According to PBE, rock-salt CaSe in Fm-3m has an effective isotropic shear modulus μ of 32.4 GPa, a Young's modulus of a randomly oriented polycrystal of 79.3 GPa, an isotropic Poisson's ratio of 0.224, a C11 of 105 GPa, a C12 of 19.5 GPa and a C13 of 19.5 GPa. At the rev-vdW-DF2 level, baryte (barium sulfate) shows a bulk modulus of 58 GPa. Experimentally, it has a bulk modulus of 52.9 GPa (barite, single crystal, 298 K, Reuss value from single-crystal elastic constants). According to r²SCAN, KAg2SbS3 in #2 has a length of lattice vector a of 6.788 Å, a lattice parameter b of 9.437 Å, a unit cell dimension c of 10.984 Å, a unit cell angle ∠(b, c) of 91.11 deg, a unit cell parameter beta of 92.92 deg and a lattice angle γ of 90.28 deg. According to PBE+D3, jeppeite (potassium hexatitanate) in #12 has a V/N of 13 Å³ per atom. Measurements on it find a volume of 12.73 Å³/atom (diffraction). At the RPBE level, CdCl2-type nickel chloride (remark: it relaxed far from the starting structure) shows a V/N of 26 Å³ per atom. Experimentally, NiCl2 (R-3m) has a volume of 20.31 Å³/atom (diffraction). According to r2SCAN+rVV10, xenotime holmium phosphate has a highest zone-center phonon frequency with LO-TO splitting of 1194 cm⁻¹. At the r2SCAN with its own U and V level, CoP2 (cobalt diphosphide) in #14 (using the r²SCAN-relaxed structure) shows a calculated band gap of 0.0 eV. In experiments on CoP2 (P21/c), the band gap is 0.34 eV (powder, temperature dependence of resistivity). According to r2SCAN+rVV10, LiClO4 (lithium perchlorate) in #62 has a length of lattice vector a of 8.614 Å, a lattice parameter b of 6.657 Å and a unit cell dimension c of 4.774 Å. Experiment gives LiClO4 (Pnma) a = 8.645, b = 6.851, c = 4.825 Å (173 K, diffraction, on the paper's own axes). According to r2SCAN with independent particles and G0W0's gap, perovskite KZnF3 in Pm-3m (on the r2SCAN structure) has an electronic contribution to the dielectric constant of 2.06. Experimentally, it has an electronic permittivity of 2.17 (single crystal, infrared reflectivity at room temperature). At the revPBE level, nine-layer rhombohedral barium ruthenate shows a V/N of 14 Å³ per atom. As measured, BaRuO3 (R-3m) has a volume of 13.78 Å³/atom (diffraction). According to optB86b-vdW, schreibersite (triiron phosphide) has a magnetic moment of 1.4 μB per atom. In the lab, it shows a saturation moment per atom of 1.38 μB. At the BEEF-vdW level, Sr(NO3)2 in Pa-3 shows a bulk modulus of 28 GPa. As measured, it has a bulk modulus of 33.7 GPa (at 293 K).